HSE06 run on BeInSiN₃ (Cc, #9) finished: calculated E_gap = 3.76 eV
r²SCAN run on Pt₁₀Au₃Zn₉ (C2/m, #12) finished: ρ = 16.03 g cm⁻³, energy above the convex hull of competing phases = 39 meV/atom, cohesive energy Ec = 4.13 eV per atom, total DOS at the Fermi energy = 0.26 per eV per atom
r2SCAN+rVV10 run on Rb₂BaMo₂O₈ (R3̄m, #166) finished: cell volume per atom = 17.7 Å³ per atom
r2SCAN+U run on Ba4Cu3O6Se (Im-3m) finished: largest local moment = 0.53 μ_B, saturation magnetic polarisation Js = 0.00 T, energy of the lowest non-ferromagnetic order relative to the ferromagnetic state = -140 meV per magnetic atom
r²SCAN run on KSr₇Ir₄Ta₄O₂₄ (P4̄, #81), neutral O-site vacancy finished: net magnetic moment of the vacancy supercell relative to the pristine supercell = 1.1 μ_B
r²SCAN run on AgBiO₂ (R3̄m, #166) finished: bulk modulus = 99 GPa
r²SCAN run on La₇Al₄B₃₆ (I4/mmm, #139) finished: net spin moment = 0.00 Bohr magnetons per atom
r2SCAN+rVV10 run on Nb₅MoTe₄ (Cmmm, #65) finished: cell volume per atom = 22.3 Å³ per atom
r²SCAN run on BaCu₂GeSe₂S₂ (P3₁21, #152) finished: ρ = 4.97 g cm⁻³, energy above the convex hull of competing phases = 18 meV/atom, cohesive energy Ec = 3.98 eV per atom
a fit to the RPA's screening (on r2SCAN's bands) run on BeScAlO₄ (Pnma, #62) finished: range-separation parameter μ = 1.46 Å⁻¹
HSE06 run on Bi₃GeVMoO₁₂ (Fdd2, #43) finished: calculated E_gap = 3.96 eV
HSE06 run on β-MnS (F4̄3m, #216) finished: calculated E_gap = 3.31 eV
r²SCAN run on HfRhAs (P6₃mc, #186) finished: bulk modulus = 160 GPa
r²SCAN run on BaLa12Sn2MoO24 (P-1) finished: bulk modulus = 113 GPa
PBEsol run on Be₃Al₂Ge₃As₈ (I4̄3m, #217) finished: ρ = 4.55 g cm⁻³, energy above the convex hull of competing phases = 53 meV/atom
r²SCAN run on Zn₂Be₃Si₅N₁₀ (Pc, #7) finished: modulus of rigidity (G) = 155 GPa, E = 378 GPa
r²SCAN run on Ta₉W₁₂SnBi (P4/nmm, #129) finished: ρ = 16.92 g cm⁻³, energy above the convex hull of competing phases = 42 meV/atom, cohesive energy Ec = 7.58 eV per atom, total DOS at the Fermi energy = 0.45 per eV per atom
r²SCAN run on ZnAl2SiN4 (Pmn21) finished: ρ = 4.08 g cm⁻³, energy above the convex hull of competing phases = -6 meV/atom, cohesive energy Ec = 5.36 eV per atom
r2SCAN+rVV10 run on AlIrCl₆ (R3, #146) finished: E_form = -1.32 eV per atom
HSE06 run on BP (R3m, #160) finished: cell volume per atom = 11.6 Å³ per atom [experimental value: BP (F-43m): volume = 11.68 Å³/atom (diffraction)]
r²SCAN run on Fe₁₀GaB₃ (Fm3̄m, #225) finished: calculated E_gap = 0.00 eV
the study of doping limits (r2SCAN+rVV10, against HSE06's band edges) run on Bi₂S₃ (R3̄m, #166) finished: p-type pinning energy relative to the VBM = 0.44 eV, E_CBM − E_pin for n-type doping = -0.15 eV
HSE06 run on CuZn₂AlS₄ (I4̄, #82) finished: calculated E_gap = 2.98 eV
HSE06 run on Ir2Sb3As3 (R-3) finished: calculated E_gap = 0.73 eV
derived from HSE06, and from the study of self-trapping (r2SCAN+rVV10, with the carrier's self-interaction removed), with any spin-orbit correction run on Na₁₆Li₄H₂(CH₃)(CN₂)₈(NH₂) (P1, #1) finished: calculated conduction band minimum relative to the small hole polaron level, with any spin-orbit correction to Eg = 1.66 eV
r2SCAN+U run on Ni₂GeO₄ (Pnma, #62) finished: particle elongation (Gibbs–Wulff construction) = 1.06, flatness of the crystal's equilibrium form = 1.25, percentage of total facet area from the dominant form in the equilibrium morphology = 36 %, weighted surface energy γ̄ (Wulff shape) = 1.28 J/m2, E_f of a 5 nm nanoparticle = -1.429 eV per atom, equilibrium morphology sphericity = 0.92
r²SCAN run on MoCoIr2 (Cmcm), (010) surface (remark: on (010), next to Ir and Mo) finished: energy barrier for dissociating gaseous H₂O on the surface (r²SCAN) = 0.24 eV, activation barrier Ea for H₂O(ads) dissociation calculated with the r2SCAN functional = 0.71 eV, energy of the H₂O dissociation transition state with the r2SCAN functional = 0.24 eV
r²SCAN run on Co₃Ni₂Cu (P4/mmm, #123) (remark: the magnetic order is undecided) finished: net spin moment = 1.12 Bohr magnetons per atom
r²SCAN run on Hf₃C₂As₂ (P3̄m1, #164) finished: net spin moment = 0.00 Bohr magnetons per atom
r²SCAN run on CaEu2Ag2 (P4/mbm) finished: ρ = 6.11 g cm⁻³, energy above the convex hull of competing phases = -1 meV/atom, cohesive energy Ec = 2.70 eV per atom, total DOS at the Fermi energy = 0.77 per eV per atom
r²SCAN run on Sc₄Si₃ (I4̄3d, #220) finished: bulk modulus = 89 GPa
r²SCAN run on (110)-oriented Ti₂Co₂GeTe surface (I4̄2d, #122), spin-unpolarized finished: surface energy per unit area = 1.94 J/m2